Task: estimate the DFT-LDA result for a neutral native O interstitial (O_i) in lithium niobite (LiNbO2) (supercell of 32 atoms).
Answer: calculated widest gap in the density of states around EF 1.219 eV and calculated HOMO-LUMO gap 1.219 eV

Q: What does mBJ give for a substitutional Lu impurity at the Sr site (LuSr) in SrAgSF (P4/nmm) (1 in every 8 substituted)?
A: The calculated widest gap in the density of states around EF is 2.413 eV and the calculated HOMO-LUMO gap is 0.000 eV.

Task: estimate the rSCAN result for neutral H in an interstitial position (H_i) in InAlS3 (indium aluminum sulfide) (R3c) (supercell of 30 atoms).
Answer: calculated widest gap in the density of states around EF 2.163 eV and calculated HOMO-LUMO gap 0.000 eV

Task: estimate the DFT-LDA result for a substitutional In impurity at the Al site (InAl) in zinc-blende AlAs (F-43m) (1 in every 27 substituted).
Answer: calculated widest gap in the density of states around EF 1.379 eV and calculated HOMO-LUMO gap 1.379 eV
As measured, undoped AlAs (zinc blende, F-43m) has a band gap of 2.2 eV (300 K).

Task: estimate the DFT-LDA result for TiGeO4 (Cmmm).
Answer: calculated widest gap in the density of states around EF 1.166 eV and calculated HOMO-LUMO gap 1.166 eV

Q: What does PBE0 give for AgCuO (Cmme)?
A: The calculated widest gap in the density of states around EF is 2.252 eV and the calculated HOMO-LUMO gap is 2.252 eV.

Task: estimate the r²SCAN result for Ba3NAs (Pm-3m).
Answer: calculated widest gap in the density of states around EF 0.219 eV

Q: What does r2SCAN+rVV10 give for a substitutional Zn impurity at the Al site (ZnAl) (6-fold site) in Al2O3 (aluminum oxide) (R3m) (1 in every 14 substituted)?
A: The calculated widest gap in the density of states around EF is 4.731 eV and the calculated HOMO-LUMO gap is 0.000 eV.
Experimentally, undoped Al2O3 (phase not stated) has a band gap of 8.8 eV (direct).

Task: estimate the GGA-PBEsol result for dolomite-type Mg0.5Cd0.5CO3.
Answer: calculated widest gap in the density of states around EF 3.629 eV and calculated HOMO-LUMO gap 3.629 eV

Q: What does GGA-PBE give for a substitutional Sb impurity at the Se site (SbSe) in Zn3SSeTe (P3m1) (1 in every 4 substituted) (remark: doubtful: the moment doesn't fit the electron count, so bands are partly filled on this k-mesh)?
A: The calculated widest gap in the density of states around EF is 0.388 eV and the calculated HOMO-LUMO gap is 0.000 eV.

Q: What does GGA-PBEsol give for GaAlO3 (Cm)?
A: The calculated widest gap in the density of states around EF is 3.118 eV and the calculated HOMO-LUMO gap is 3.118 eV.
When GaAlO3 (alloy, R-3c) is measured, the band gap is 6.45 eV (film, XPS energy-loss onset).

Q: What does GGA-PBE give for a neutral Cd vacancy (VCd) (next to 3 Se and 1 Te) in Cd3SSeTe (P3m1) (supercell of 24 atoms)?
A: The calculated widest gap in the density of states around EF is 0.563 eV and the calculated HOMO-LUMO gap is 0.000 eV.

Q: What does WC give for a neutral Si interstitial in YScSi2O7 (C2) (33-atom cell)?
A: The calculated widest gap in the density of states around EF is 1.998 eV and the calculated HOMO-LUMO gap is 1.410 eV.

Q: What does r²SCAN give for a neutral Mg vacancy (VMg) (next to 3 S and 1 Se) in ordered MgS0.5Se0.25Te0.25 (P3m1) (supercell of 32 atoms) (remark: doubtful: the moment doesn't fit the electron count, so bands are partly filled on this k-mesh)?
A: The calculated widest gap in the density of states around EF is 2.435 eV and the calculated HOMO-LUMO gap is 0.000 eV.

Q: What does HSE06@PBE give for CsHSO4 (P21/c)?
A: The calculated widest gap in the density of states around EF is 7.562 eV and the calculated HOMO-LUMO gap is 7.562 eV.

Q: What does HSE06+D3(BJ) give for Lu2NbVO8 (lutetium niobium vanadium oxide) (I-4)?
A: The calculated widest gap in the density of states around EF is 4.327 eV and the calculated HOMO-LUMO gap is 4.327 eV.

Task: estimate the GGA-PBEsol result for MgAl2S2Se2 (I41md).
Answer: calculated widest gap in the density of states around EF 1.725 eV and calculated HOMO-LUMO gap 1.725 eV

Q: What does DFT-LDA give for Si substituting for Ga (site 7 of 8) in Ga8Se5S3 (P3m1) (1 in 24)?
A: The calculated widest gap in the density of states around EF is 0.753 eV and the calculated HOMO-LUMO gap is 0.000 eV.

Q: What does vdW-DF-cx give for a neutral O vacancy (VO) (site 6 of 6) in Pb3ZrTi2O9 (lead zirconium titanium oxide) (P4mm) (supercell of 30 atoms) (remark: doubtful)?
A: The calculated widest gap in the density of states around EF is 0.727 eV.

Task: estimate the r²SCAN result for a substitutional Al impurity at the Si site (AlSi) in ordered Si0.5Ge0.5 (P-6m2) (biaxial ε∥ = +0.8% on (0001), 2.78% Al).
Answer: calculated widest gap in the density of states around EF 0.527 eV and calculated HOMO-LUMO gap 0.000 eV
As measured, Si0.5Ge0.5 (alloy, amorphous) has an optical gap of 1.43 eV (film, hydrogenated a-Si,Ge:H, about 50 at.% Ge, magnetron sputtered, Tauc plot).

Task: estimate the GGA-PBE result for CsLaZnTe3 (Cmcm).
Answer: calculated widest gap in the density of states around EF 1.594 eV and calculated HOMO-LUMO gap 1.594 eV
As measured, CsLaZnTe3 (Cmcm) has a band gap of 2.12 eV (orthorhombic, approximate).

Q: What does GGA-PBE give for Ba substituting for Cs in Cs2MnTe2 (C2/c) (1 in 12)?
A: The calculated widest gap in the density of states around EF is 1.632 eV and the calculated HOMO-LUMO gap is 0.000 eV.

Q: What does HSE give for a substitutional Br impurity at the O site (BrO) (site 2 of 3) in ordered PbZr0.5Ti0.5O3 (I4mm) (1 in every 18 substituted)?
A: The calculated widest gap in the density of states around EF is 2.619 eV, the calculated HOMO-LUMO gap is 0.000 eV and the largest local magnetic moment (spin contribution) is 0.647 Bohr magnetons.

Q: What does AM05 give for tetragonal NaBH4 (P42/nmc)?
A: The calculated widest gap in the density of states around EF is 6.117 eV and the calculated HOMO-LUMO gap is 6.117 eV.